Simulation summary

crystal & space group & system & functional & remark & result & experiment \\
\hline
ordered W0.5Mo0.5 & Cmmm & - & DFT-PBEsol & - & N(E) within ~0.2 eV of EF 0.536 states/eV per atom; mean magnitude of the group velocity on the Fermi surface 7.743 10⁵ m/s & - \\
K2HgSnCl6 & P4/mmm & - & DFT-PBEsol & - & N(E) within ~0.2 eV of EF 0.079 states/eV per atom & - \\
C3GeSn4 & P3m1 & under an applied pressure of 8 GPa & rev-vdW-DF2 & - & N(E) within ~0.2 eV of EF 0.231 states/eV per atom & - \\
B2 nickel monoaluminide & - & - & DFT-r2SCAN & - & N(E) within ~0.2 eV of EF 0.401 states/eV per atom; mean magnitude of the group velocity on the Fermi surface 7.551 10⁵ m/s; G_Hill 83.95 GPa; aggregate Young's modulus Y (VRH) 217.3 GPa; C11 230.6 GPa; C12 148.4 GPa & shear modulus 71.5 GPa (polycrystal, 295 K), Young's modulus 206 GPa (B2), C11 212 GPa, C12 143 GPa (B2, single crystal, 298 K) \\
HgMnSSe & R3m & using the CdMnSSe cell parameters & DFT (LDA) & - & N(E) within ~0.2 eV of EF 0.546 states/eV per atom; mean magnitude of the group velocity on the Fermi surface 4.160 10⁵ m/s; spin polarization near the Fermi level 2.04 %; maximum atom-resolved spin moment 3.374 Bohr magnetons & - \\
HgPd2Sb & Fm-3m & - & DFT (LDA) & - & N(E) within ~0.2 eV of EF 0.349 states/eV per atom & - \\
Cl3HgTl & Pm-3m & - & rVV10 & - & N(E) within ~0.2 eV of EF 0.082 states/eV per atom & - \\
Ni5Pd3 & I4/mmm & - & DFT (LDA) & - & N(E) within ~0.2 eV of EF 1.787 states/eV per atom; spin polarization near the Fermi level -74.96 %; maximum atom-resolved spin moment 0.781 Bohr magnetons & - \\
ZrTi3Si3Ge & Pm & - & DFT-r2SCAN & - & N(E) within ~0.2 eV of EF 0.278 states/eV per atom & - \\
CrPtS4 & P2/m & - & DFT-r2SCAN & - & N(E) within ~0.2 eV of EF 0.403 states/eV per atom; spin polarization near the Fermi level 21.97 %; maximum atom-resolved spin moment 2.617 Bohr magnetons & - \\
Si4TiVZr2 & Pmm2 & - & AM05 & - & N(E) within ~0.2 eV of EF 0.516 states/eV per atom & - \\
Ta3Al5 & Pmmm & +2% biaxial strain in the (001) plane & LAK & - & N(E) within ~0.2 eV of EF 0.469 states/eV per atom & - \\
MnP-type iron monophosphide & - & - & PBE+D2 & doubtful & N(E) within ~0.2 eV of EF 0.243 states/eV per atom & - \\
HfN3NbTi & I4mm & uniaxial [110] strain of +1%, laterally clamped & DFT-PBEsol & - & N(E) within ~0.2 eV of EF 0.385 states/eV per atom; E_strained − E_unstrained 1.811 meV atom⁻¹; uniaxial tensile stress (negative in compression) 6.278 GPa & - \\
Au3Ge3In2Pd2 & P2/m & using the Pd2Au3In2Sn3 cell parameters & DFT-PBEsol & - & N(E) within ~0.2 eV of EF 0.373 states/eV per atom & - \\
MoS3SeV & P3m1 & (0001) in-plane biaxial strain of -1.2% & PBE+D3(BJ) & - & N(E) within ~0.2 eV of EF 0.371 states/eV per atom; spin polarization near the Fermi level -34.44 %; maximum atom-resolved spin moment 0.640 Bohr magnetons; E_strained − E_unstrained 3.954 meV atom⁻¹; avg. in-plane stress (+ = tension) -2.984 GPa & - \\
ReS6Sn2 & P-3m1 & - & DFT (LDA) & - & N(E) within ~0.2 eV of EF 0.357 states/eV per atom; spin polarization near the Fermi level 27.27 %; maximum atom-resolved spin moment 0.548 Bohr magnetons & - \\
Co2FeAl & Fm-3m & - & DFT-PBEsol & doubtful & N(E) within ~0.2 eV of EF 0.285 states/eV per atom; spin polarization near the Fermi level 50.74 % & - \\
CHfNNb & P3m1 & - & LAK & - & N(E) within ~0.2 eV of EF 0.142 states/eV per atom & - \\
Ca2NbO6Ru & P4/mmm & under an applied pressure of 1.5 GPa & DFT-PBE & - & N(E) within ~0.2 eV of EF 0.296 states/eV per atom; maximum atom-resolved spin moment 0.000 Bohr magnetons & - \\
ordered W0.5Mo0.5N & P-3m1 & sheared by +4.5% between the [0001] and [1-100] axes & PW91 & - & N(E) within ~0.2 eV of EF 0.460 states/eV per atom; mean magnitude of the group velocity on the Fermi surface 7.008 10⁵ m/s & - \\
AlAsBN & R3m & - & rev-vdW-DF2 & - & N(E) within ~0.2 eV of EF 0.146 states/eV per atom & - \\
ordered Sn0.1Si0.4Ge0.5 & R3m & under uniaxial strain of -1.6% in the [0001] direction & DFT-PBEsol & - & N(E) within ~0.2 eV of EF 0.062 states/eV per atom; E_strained − E_unstrained 2.668 meV atom⁻¹; uniaxial tensile stress (negative in compression) -2.331 GPa & - \\
CoFe2Pd & P3m1 & - & DFT-PBEsol & - & N(E) within ~0.2 eV of EF 1.099 states/eV per atom; mean magnitude of the group velocity on the Fermi surface 2.353 10⁵ m/s; spin polarization near the Fermi level -66.11 %; maximum atom-resolved spin moment 2.692 Bohr magnetons & - \\